Computed values

Crystal  Symmetry  Case  Functional  Remark  Theoretical energy gap [eV]  experimental value
InAuCuIrSc4  P2/m  -  HISS+SOC  -  0.0  -
La5PAs4  Immm  (1 0 0)-oriented surface, 8.6 Å thick  DFT (PBEsol)  doubtful: the gap is so narrow that the bands may be crossed or inverted  0.1  -
Cd4Pt4Si3Ge  Pm  -  DFT (r2SCAN)  -  0.0  -
Pd2ScMg2  P-3m1  (10-11)-oriented surface, 12.7 Å thick  r2SCAN+SOC  -  0.0  -
In3GaAl2As5P  Cm  -  HSE12s  -  1.5  -
Tl2SrO2  R-3m  2D form, 2 layers thick  HSE06+D3  -  2.8  -
B4AsP3  P-43m  -  QSGW  -  2.0  -
Pt2MnZr  I4/mmm  (1 0 0)-oriented surface, 10.0 Å thick  hybrid DFT (HSE06)  -  0.0  -
Ni3Rh2  Immm  (0 0 1)-oriented surface, 19.2 Å thick  DFT (PBEsol)  -  0.0  -
GaIn5N2As4  Cm  -  DFT (PBEsol)  -  0.0  -
Sc2Se2Te  Immm  -  HISS  -  1.9  -
α-SnSe  Pnma  sheet, 1 layer  hybrid DFT (HSE06)  -  1.6  SnSe (alpha phase monolayer, staggered black-phosphorus type, Pnma): band gap 2.12 eV (monolayer, film, 4.2 K, scanning tunneling spectroscopy)